At the r²SCAN level, Ag3CdPt6 (Pm, no. 6) ((010)-plane biaxial strain: +1.5%) (remark: doubtful) shows an energy relative to the unstrained cell of 7.178 meV/atom.
According to AM05, Ag4SnSb (P4/mmm) has a volume of 19.4 Å³ per atom.
According to HISS, CrMoAu10 (C2/m) has a net magnetic moment of 0.71 μB per atom.
At the r²SCAN level, chalcopyrite ZnSiP2 (I-42d, no. 122) (uniaxial ε_[100] = +1.6%, ε⊥ = 0) shows an energy relative to the unstrained cell of 2.122 meV/atom and a uniaxial stress, positive in tension of 2.343 GPa.
Experiment gives CrSrF6 (R-3m) a volume of 12.52 Å³/atom (diffraction). According to MACE-MPA-0 (machine-learned potential), CrSrF6 (R-3m, no. 166) has a volume of 13.7 Å³ per atom.
According to optB88-vdW, HfCa6Se8 (Fm-3m, no. 225) has a volume of 27.1 Å³ per atom.
At the HSEsol level, Cu2CrScO4 (P2/m) (on the lattice of Cu2CrGaO4) shows a net magnetic moment of 0.00 μB per atom.
At the r²SCAN level, AlB2-type NbB2 ([11-20]–[0001] shear strain: +3.6%) shows a density of states within about 0.2 eV of the Fermi level of 0.327 states/eV per atom, a mean Fermi velocity of 8.508 10⁵ m/s, an energy relative to the unstrained cell of 8.736 meV/atom and a shear stress of 8.250 GPa.
According to GGA-PBEsol, ordered Mg0.75Hg0.25Se (P-43m, no. 215) has a calculated smallest direct gap of 1.326 eV.
At the GGA-PBEsol level, Ti3In2 (R-3m) shows a density of states within about 0.2 eV of the Fermi level of 0.978 states/eV per atom, a spin polarisation near the Fermi level of -28.16 %, a shear modulus (Hill average) of 38.02 GPa, a Young's modulus (Hill average) of 102.2 GPa, an elastic constant C11 of 194.1 GPa and an elastic constant C12 of 92.36 GPa.
According to r2SCANh, IrRb4O4 (C2/m, no. 12) has a net magnetic moment of 0.33 μB per atom.
According to r²SCAN, Co2RuFeZr2Sc2 (I4mm, no. 107) ((001)-plane biaxial strain: +2.4%) has a lowest optical phonon at the zone centre (negative if imaginary) of 108.8 cm⁻¹.